Computed values

## Mg2 Mo1 O8 W1 in C2, no. 5
HSE06@PBE results
calculated band gap: 5.18 eV

## alpha-quartz SiO2 in P3221, (0001) surface, 7.4 Å film
HSE06@PBE results
calculated band gap: 5.42 eV
measured: bulk SiO2 (quartz, P3121): band gap 9.0 eV (approximate)

## (100) Al1 As1 Pd1 Ti1 surface in Pmn21, no. 31, 5.4 Å film
PBE results
calculated band gap: 0.00 eV

## Ga1 S1 in R3m, no. 160, sheet, 3 layers
HSE06@PBE results
calculated band gap: 2.57 eV
measured: Ga1 S1 (3-layer polytype, R3m): band gap 2.53 eV (nanostructure, optical)